Crystal & Space group & System & Functional & Result & observed \\
\hline
AlFeO2Sr6 & Fm-3m & uniaxial [111] strain of -1.5% & DFT-PBEsol & length of lattice vector a 10.13 Å; D_calc 4.098 g/cm^3; average nearest-neighbour interatomic distance 2.737 Å; minimum first-shell distance around Sr 2.530 Å; longest Sr bond length in the first coordination shell 2.533 Å; average transverse strain 0.299 % & - \\
C6Hf2Ta3V & P3m1 & - & DFT-r2SCAN & length of lattice vector a 3.172 Å; unit-cell parameter c 15.39 Å; D_calc 12.66 g/cm^3; average nearest-neighbour interatomic distance 2.218 Å & - \\
alpha-VIr & Cmmm & -1% uniaxial strain along [100] & DFT-r2SCAN & length of lattice vector a 5.686 Å; b 6.761 Å; unit-cell parameter c 2.815 Å; D_calc 14.92 g/cm^3; average nearest-neighbour interatomic distance 2.479 Å; minimum first-shell distance around Ir 2.641 Å & VIr (Cmmm): a = 5.791, b = 6.756, c = 2.796 Å (diffraction, on the paper's own axes) \\
CoLuOP & P4/nmm & - & DFT-r2SCAN & length of lattice vector a 3.772 Å; unit-cell parameter c 7.744 Å; D_calc 8.467 g/cm^3; average nearest-neighbour interatomic distance 2.186 Å; minimum first-shell distance around P 2.190 Å; longest P bond length in the first coordination shell 2.190 Å & - \\